How well do first-principles methods describe SrPd3O4 (Pm-3n)?

### Band gap
| source | value | notes |
|---|---|---|
| r2SCANh | 0.00 eV | calculated |
| PBE | 0.00 eV | calculated |
| r2SCAN | 0.00 eV | calculated |
| HSE06 with spin-orbit coupling | 0.24 eV | calculated |
| PBEsol with ACBN0's U's | 0.00 eV | calculated |
| r2SCAN+rVV10 | 0.00 eV | calculated |
| HSE06 | 0.31 eV | calculated |
| experiment | 0.22 eV | cubic NaPt3O4-type, ceramic, transport measurements |

### Volume
| source | value | notes |
|---|---|---|
| r2SCAN+rVV10 | 12.34 Å³/atom | calculated |
| r2SCANh | 12.33 Å³/atom | calculated |
| PBE | 12.83 Å³/atom | calculated |
| HSE06 | 12.31 Å³/atom | calculated |
| r2SCAN | 12.48 Å³/atom | calculated |
| experiment | 12.36 Å³/atom | diffraction |

### Lattice constant a
| source | value | notes |
|---|---|---|
| r2SCAN | 5.852 Å | calculated |
| experiment | 5.826 Å | NaxPt3O4 type, X-ray powder diffraction |